Within DFT (PBEsol), Ni₆Cu₅Al [Immm] (+1% [010] uniaxial strain) is found to have a volume per atom of 11 Å3/atom.

Li₅NBr₂ [Immm] was studied in hybrid DFT (HSE06), where its volume per atom equals 17 Å3/atom.

In the lab, Bi2O3 (P-421c) shows a volume of 16.91 Å³/atom (diffraction). Within DFT (PBEsol), HP-Bi2O3 [P31c] is found to have a volume per atom of 15 Å3/atom.

Within DFT (r2SCAN), Pd₅CuSn₄ [P4/mmm] is found to have a volume per atom of 17 Å3/atom.

KCaHgSb [P4̄3m] was studied in DFT-LDA, where its volume per atom equals 28 Å3/atom.

Within PET-OMat-S (machine-learned potential), Ag₄ZrTe₄ [I4̄2m] is found to have a volume per atom of 31 Å3/atom.

TaNbZn₄Tl₂ [P4/mmm] ((110) plane strained biaxially by -1%) was studied in DFT (r2SCAN), where its volume per atom equals 17 Å3/atom.

Within DFT (PBEsol), VMoPt4 [Pmmm] is found to have a volume per atom of 15 Å3/atom.

HfZr₅GaSb₂ [Amm2] ((001) plane strained biaxially by -3%) was studied in DFT (r2SCAN), where its volume per atom equals 21 Å3/atom.

Within SCAN+rVV10, Ba₂CaTcO₆ [I4/m] is found to have a volume per atom of 14 Å3/atom.

Cu₂ZnGeSTe₃ [Cm] was studied in DFT (r2SCAN), where its volume per atom equals 25 Å3/atom.

Within DFT (PBEsol), ScAl3BN5 [Cm] is found to have a volume per atom of 10 Å3/atom.